Simulation summary

[M08-SO] HfSnO4 (I-4m2): calculated direct band gap = 8.232 eV
[r2SCAN] triclinic KVOBr3Cl (P1, No. 1) (remark: without LO-TO splitting): top zone-centre optical mode = 1013 cm^-1
[PBEsol] cubic gallium orthoniobate (GaNbO4) (F-43m, No. 216): GH = 17.14 GPa, E_Hill = 48.39 GPa, c11 = 105.4 GPa, c12 = 84.11 GPa, c44 = 23.59 GPa
[PET-OMat-S (machine-learned potential)] Mg7S3SeTe3 (R3m): mean atomic volume = 28.2 Å³/atom
[PBEsol] monoclinic K2LaBiS4 (P2/m, No. 10): static εr = 25.6
[PET-MAD-S 1.6 (machine-learned potential)] CsLiCdF6 (P312): GH = 10.32 GPa, E_Hill = 27.09 GPa, c11 = 39.26 GPa, c12 = 19.64 GPa, c13 = 15.30 GPa, c33 = 38.16 GPa
[PBEsol] triclinic ordered CaSi0.5Ge1.5O5 (P-1, No. 2): longitudinal wave velocity of the polycrystalline aggregate = 7.041 km/s, vt (polycrystal) = 3.901 km/s, θD^el = 582.6 K
[SOGGA] rhombohedral Hg3Mg3ZnSe7 (R3, No. 146): directionally averaged hole effective mass (harmonic mean) = 0.217 m_e
[r²SCAN+D4] monoclinic InGaAl4N3P3 (Cm, No. 8), uniaxial [100] strain of +1.5%: calculated direct band gap = 0.645 eV
[PBEsol] tetragonal SrMgAl3 (I-4m2, No. 119): compression modulus = 51 GPa
[PBEsol] tetragonal Ti4Mo (I4/m, No. 87): c-axis resistivity–mean free path product = 5.116 10⁻¹⁶ Ω m²
[HSE06] tetragonal AgCoPd2As2 (P-4m2, No. 115), cell parameters taken from RhCoPd2As2: calculated bandgap = 0.00 eV
[r2SCAN] tetragonal Au4CuSi (P4/mmm, No. 123): enthalpy of formation = 0.06 eV atom⁻¹
[LDA] hexagonal NaNbS2 (P-6m2, No. 187): mean atomic volume = 17.0 Å³/atom [experiment: NaNbS2 (P63/mmc): volume = 17.81 Å³/atom (diffraction)]
[MS-PBEl] rhombohedral TiZrCrMo3 (R3m, No. 160): calculated bandgap = 0.00 eV
[SevenNet-0 (machine-learned potential)] monoclinic BaAuSi2P3 (P21/m, No. 11): enthalpy of formation = -0.52 eV atom⁻¹
[SevenNet-l3i5 (machine-learned potential)] rhombohedral ordered BaS0.25Se0.75 (R-3m, No. 166): c44 = 21.86 GPa, VRH Poisson's ratio = 0.283, longitudinal wave velocity of the polycrystalline aggregate = 3.538 km/s, vt (polycrystal) = 1.946 km/s, θD^el = 194.7 K
[HSE06] cubic Cs2HgSe (Fm-3m, No. 225): calculated direct band gap = 2.610 eV
[mBEEF] hexagonal WMo2Se2Te4 (P-6m2, No. 187), biaxially strained by -1.5% in the (0001) plane: calculated bandgap = 0.68 eV
[PET-OMat-S (machine-learned potential)] ZrV2GaN (Cmcm): enthalpy of formation = -0.77 eV atom⁻¹
[r2SCAN] tetragonal ordered Sc0.25Ga0.5Al0.25N (P-42m, No. 111), (100) biaxial strain, ε∥ = -2.4%, ε⊥ = 0: E_strain = 18.10 meV per atom, average in-plane stress (tensile positive) = -10.39 GPa
[optB88-vdW] tetragonal LaPtSiN (P4/nmm, No. 129): enthalpy of formation = -1.29 eV atom⁻¹
[PET-OMAD-S (machine-learned potential)] Sc6Al2CN (Fm-3m): GH = 83.66 GPa, E_Hill = 197.0 GPa, c11 = 217.1 GPa, c12 = 44.02 GPa, c44 = 81.80 GPa, VRH Poisson's ratio = 0.177
[HSE06] SrGa4O7 (C2/c), +0.8% uniaxial strain along [001]: calculated direct band gap = 4.366 eV, E_strain = 0.426 meV per atom, uniaxial stress σ (positive in tension) = 1.183 GPa
[r2SCAN] orthorhombic ordered YFe2Sn0.5Si1.5 (Amm2, No. 38): enthalpy of formation = -0.46 eV atom⁻¹
[SCAN+rVV10] rhombohedral CsRbK2CuAs2 (R3m, No. 160): DOS within ~0.2 eV of EF = 0.425 states/eV per atom, spin polarization ratio near the Fermi energy = -97.41 %, largest atomic spin magnetic moment = 0.195 Bohr magnetons
[LDA] Ga2NAs (P3m1), -1% biaxial strain in the (0001) plane: calculated bandgap = 0.00 eV
[WC] hexagonal baria (BaO) (P63/mmc, No. 194), initialized in the wurtzite phase: calculated direct band gap = 2.205 eV [experiment: BaO (NaCl type, Fm-3m): smallest direct gap = 3.98 eV (single crystal, 2 K, direct gap at X point)]
[PBEsol] tetragonal LaY2Cu (P4mm, No. 99) (remark: doubtful): ⟨vF⟩ = 2.600 10⁵ m/s
[HSE06] rhombohedral Mo2Cr3Fe (R-3m, No. 166), uniaxial [11-20] strain of -3%: mean atomic volume = 12.3 Å³/atom
[PBEsol] tetragonal MnPb2 (I4/mcm, No. 140), cell parameters taken from MnSn2: net magnetization = 0.74 μB/atom
[PBEsol] cubic ordered Zn2Si0.5Ge0.5O4 (F-43m, No. 216): static εr = 12.6